Task: estimate the PET-OMat-S (machine-learned potential) result for ordered Mg0.75Zn0.25S (space group P-43m).
Answer: V/N 22 Å³ per atom

Task: estimate the MACE-MPA-0 (machine-learned potential) result for Pb2Se3Sn (space group P-3m1).
Answer: V/N 29 Å³ per atom

Task: estimate the GFN1-xTB (tight binding) result for Al3As3InP (space group Cm).
Answer: V/N 23 Å³ per atom

Q: What does MACE-MPA-0 (machine-learned potential) give for NbSiTa (space group P3m1)?
A: The V/N is 17 Å³ per atom.

Q: What does PBE give for scandium orthoaluminate (ScAlO3) (space group R3c)?
A: The V/N is 10 Å³ per atom.
In experiments on ScAlO3 (Pnma), the volume is 9.30 Å³/atom (293 K, diffraction).

Q: What does SevenNet-l3i5+D3(BJ) (machine-learned potential) give for GeO8SiZr2 (space group I-4)?
A: The V/N is 10 Å³ per atom.

Q: What does PBE give for Sn2Pb2P2BrCl (space group P2/m)?
A: The V/N is 28 Å³ per atom.

Q: What does PET-MAD-S 1.6 (machine-learned potential) give for ordered Sn0.5Si0.5O2 (space group Pmn21)?
A: The V/N is 10 Å³ per atom.

Q: What does PET-OMat-S+D3(BJ) (machine-learned potential) give for AsBrCd2 (space group R3m)?
A: The V/N is 31 Å³ per atom.

Task: estimate the PBEsol result for Ge2Si2TaTi (space group F222).
Answer: V/N 15 Å³ per atom

Task: estimate the PBE+D3(BJ) result for 3R-niobium(IV) sulfide (space group R3m).
Answer: V/N 18 Å³ per atom

Q: What does PBE+D3(BJ) give for 1T-tantalum disulphide?
A: The V/N is 19 Å³ per atom.
Experiment gives TaS2 (Fmm2) a volume of 35.06 Å³/atom (diffraction).

Task: estimate the CHGNet 0.3.0 (machine-learned potential) result for α-titanium.
Answer: V/N 17 Å³ per atom
Experiment gives it a volume of 17.66 Å³/atom (diffraction).

Task: estimate the PBE result for Cs3NbAl2C3 (space group P-62m).
Answer: V/N 23 Å³ per atom

Q: What does PET-OMAD-S (machine-learned potential) give for CoHgO4Pd2 (space group C2/m)?
A: The V/N is 13 Å³ per atom.

Task: estimate the PBEsol result for YNbO4 (space group P2/c).
Answer: V/N 12 Å³ per atom
Measurements on YNbO4 (C2/c) find a volume of 12.22 Å³/atom (diffraction).

Q: What does MACE-MPA-0 (machine-learned potential) give for PtCuGaAs (space group P3m1)?
A: The V/N is 17 Å³ per atom.

Task: estimate the r2SCAN result for zinc-blende GaN (space group F-43m).
Answer: V/N 11 Å³ per atom
Experiment gives GaN (P63mc) a volume of 11.52 Å³/atom (diffraction).

Q: What does PBE give for AgAu (space group P4/mmm)?
A: The V/N is 18 Å³ per atom.

Task: estimate the PBEsol result for AlB2-type titanium diboride (space group P6/mmm).
Answer: V/N 8 Å³ per atom
In the lab, TiB2 (P6/mmm) shows a volume of 8.59 Å³/atom (diffraction).

Q: What does PET-MAD-S 1.6 (machine-learned potential) give for Ca4Cl5F3 (space group P-43m)?
A: The V/N is 21 Å³ per atom.

Q: What does MACE-MPA-0 (machine-learned potential) give for ordered Sr0.5Ca0.5Cl2 (space group R-3m)?
A: The V/N is 27 Å³ per atom.

Q: What does PBEsol give for ordered Sn0.25Ge0.75O2 (space group C222)?
A: The V/N is 11 Å³ per atom.

Q: What does PBEsol give for SrEuSiGe3 (space group Imm2)?
A: The V/N is 23 Å³ per atom.

Task: estimate the r2SCAN result for spherocobaltite (cobaltous carbonate) (remark: not the ground state).
Answer: V/N 9 Å³ per atom
In the lab, it shows a volume of 9.37 Å³/atom (diffraction).

Task: estimate the SevenNet-0 (machine-learned potential) result for CsF6InRbSc (space group F-43m).
Answer: V/N 21 Å³ per atom

Task: estimate the PBEsol result for AgInNi (space group P3m1).
Answer: V/N 16 Å³ per atom

Task: estimate the vdW-DF2 result for GeHf2O8Si (space group Pm).
Answer: V/N 11 Å³ per atom

Task: estimate the PBE result for ZrSnGeSiO8 (space group I-4).
Answer: V/N 11 Å³ per atom

Task: estimate the PET-MAD-S 1.6+D3(BJ) (machine-learned potential) result for ordered Cd0.5Hg0.5S (space group Pmn21).
Answer: V/N 25 Å³ per atom

Q: What does LDA give for KLi3Nb4O12 (space group R3)?
A: The V/N is 11 Å³ per atom.

Task: estimate the PET-OMat-S (machine-learned potential) result for Ge2PbSi (space group P3m1).
Answer: V/N 27 Å³ per atom